Calculated properties

Task: estimate the PET-MAD-S 1.6 (machine-learned potential) result for the lithium scandium niobium nitride Li4ScNbN4 in P2/m (-2% uniaxial strain parallel to [100]).
Answer: cell volume per atom 9 Å³/atom

Q: What does PET-OMAD-S (machine-learned potential) give for the scandium aluminum indium oxide ScAlIn2O6 in R3 (under biaxial strain of -1.2% in the (10-10) plane)?
A: The cell volume per atom is 11 Å³/atom.

Task: estimate the r2SCAN result for FePtPd2Ni4 intermetallic in P4mm.
Answer: cell volume per atom 13 Å³/atom

Q: What does PBE give for GeSc2Se2Te2 in I-4m2?
A: The cell volume per atom is 26 Å³/atom.

Task: estimate the SevenNet-l3i5 (machine-learned potential) result for AgSbO3 in R-3c.
Answer: cell volume per atom 12 Å³/atom
In experiments on AgSbO3 (Fd-3m), the volume is 13.44 Å³/atom (298 K, diffraction).

Task: estimate the PBEsol result for TiAl intermetallic in P3m1.
Answer: cell volume per atom 16 Å³/atom

Q: What does PBE give for TaSbSe5 in I4mm?
A: The cell volume per atom is 47 Å³/atom.

Q: What does r2SCAN give for FeCo2Si in Fm-3m?
A: The cell volume per atom is 11 Å³/atom.

Task: estimate the PBEsol result for MgScGaSnN4 in Pm (under biaxial strain of +3.6% in the (100) plane).
Answer: cell volume per atom 14 Å³/atom

Q: What does PBE give for Dy12Mn6Al intermetallic in Im-3?
A: The cell volume per atom is 24 Å³/atom.

Task: estimate the PBEsol result for the barium strontium titanium oxide BaSr2Ti3O9 in P-3m1.
Answer: cell volume per atom 12 Å³/atom

Q: What does PBE give for TiSnSi2O8 in Immm?
A: The cell volume per atom is 10 Å³/atom.

Task: estimate the PET-OMat-S (machine-learned potential) result for the indium gallium nitride InGaN2 in Pmc21.
Answer: cell volume per atom 14 Å³/atom

Q: What does LDA give for Fe2PtNi9 intermetallic in P4/mmm?
A: The cell volume per atom is 11 Å³/atom.

Q: What does r2SCAN give for Ge2Si3 in C2/m (under biaxial strain of +1% in the (001) plane)?
A: The cell volume per atom is 21 Å³/atom.

Q: What does PET-OMat-S (machine-learned potential) give for Zr8C3N5 in C2/m (ordered C2/m structure with 54% unlike-atom pairs)?
A: The cell volume per atom is 12 Å³/atom.